DFT results

DFT-r2SCAN gives Ti3MoRu3Co (P4mm) a net magnetization of 0.28 μB per atom. DFT-HSE06 gives TaPtCoZn (F-43m) (remark: not the ground state) a net magnetization of 0.50 μB per atom. HSEsol gives FeNi2Ga (P4/mmm) (under 7.5 GPa) a net magnetization of 0.99 μB per atom. In the lab, FeNi2Ga (orthorhombic martensite) at ambient pressure shows a saturation moment per atom of 0.792 μB (5 K). DFT-HSE06 gives Mn7NiN2 (P4/mmm) (remark: doubtful) a net magnetization of 1.27 μB per atom. DFT-r2SCAN gives Mn2Ga2Si (P-3m1) (↑↓↑↓ spin stacking of (11-20) planes) a net magnetization of 0.00 μB per atom. DFT-PBEsol predicts that YMn2C2 (I4/mmm) (↑↓↑↓ spin stacking of (100) planes) has a net magnetization of 0.00 μB per atom. DFT-PBEsol gives Ag2CoGeSe4 (Pmn21) (90° magnetic spiral) a net magnetization of 0.00 μB per atom. DFT-PBEsol predicts that VCd3 (Pm-3m) (remark: not the ground state; doubtful: the cells may be in different spin or electronic states, so their differences needn't come from the stated change) has a net magnetization of 0.46 μB per atom. MVS gives PbCa2CuSi2O8 (P-3m1) a net magnetization of 0.07 μB per atom. DFT-PBEsol gives DyCsSe2 (R-3m) a net magnetization of 1.25 μB per atom. r2SCAN+SOC gives TaCo4Ga3 (I4/mmm) a net magnetization of 0.33 μB per atom. DFT-r2SCAN gives Mn3Pt7 (C2/m) (↑↓↑↓ spin stacking of (010) planes) a net magnetization of 0.00 μB per atom. DFT-r2SCAN predicts that VCuCd2 (P4/mmm) (keeping the VCuGa2 lattice) has a net magnetization of 0.51 μB per atom. DFT-PBEsol predicts that NaMnAsO4 (I-4) (120° magnetic spiral) has a net magnetization of 0.00 μB per atom. HSE06+D3(BJ) predicts that V2Ti2S5Se3 (Pm) (on the lattice of V2Sn2S5Se3) has a net magnetization of 0.19 μB per atom. DFT-HSE06 predicts that Fe2InGa3Se8 (C2) (↑↓↑↓ spin stacking of (001) planes) has a net magnetization of 0.00 μB per atom. PBEsol+SOC predicts that TiCo (Pm-3m) (+1% (110) biaxial strain) has a net magnetization of 0.34 μB per atom. DFT (LDA) predicts that Sc2MnNi (P4/mmm) has a net magnetization of 0.26 μB per atom. r2SCAN+D3(BJ) gives VP2O6F2 (P-3) a net magnetization of 0.09 μB per atom. LAK gives Ti3Ru4Ni2Al3 (P-3m1) (P-3m1 ordering, 33% unlike pairs) a net magnetization of 0.09 μB per atom. DFT-r2SCAN predicts that FeNi2S4 (C2/m) (keeping the FeV2S4 lattice) (remark: doubtful) has a net magnetization of 0.28 μB per atom. rev-vdW-DF2 gives TaVS2Se2 (R3m) (keeping the TaMoS2Se2 lattice) a net magnetization of 0.13 μB per atom. DFT-HSE06 predicts that MnTiVO4 (Cm) (remark: not the ground state) has a net magnetization of 1.02 μB per atom. DFT (LDA) predicts that Ti2Si2O7 (C2/m) (under uniaxial strain of +0.75% in the [010] direction) has a net magnetization of 0.13 μB per atom. r2SCAN+SOC predicts that TiMnTe4 (C2/m) (under 8 GPa) has a net magnetization of 0.56 μB per atom. DFT-r2SCAN predicts that Tl6Fe2O5 (Cm) (keeping the K6Fe2O5 lattice) has a net magnetization of 0.00 μB per atom. DFT-HSE06 predicts that RaCr2Bi2 (I4/mmm) (under 1.5 GPa) has a net magnetization of 0.00 μB per atom. TM predicts that Cu8Ti3 (C2/m) has a net magnetization of 0.08 μB per atom. SCAN+rVV10 gives diiron phosphide (I4/mcm) a net magnetization of 1.01 μB per atom. As measured, Fe2P (P-62m) has a saturation moment per atom of 0.98 μB (single crystal, 4.2 K, magnetization along the principal axes). DFT-HSE06 gives rutile-type chromium dioxide (remark: not the ground state) a net magnetization of 0.00 μB per atom. Experimentally, it has a saturation moment per atom of 0.677 μB (extrapolated to 0 K). optB86b-vdW predicts that NaCl-type uranium antimonide has a net magnetization of 1.32 μB per atom. BEEF-vdW gives HfTiVSe6 (Cm) (under uniaxial strain of +1.5% in the [010] direction) a net magnetization of 0.13 μB per atom.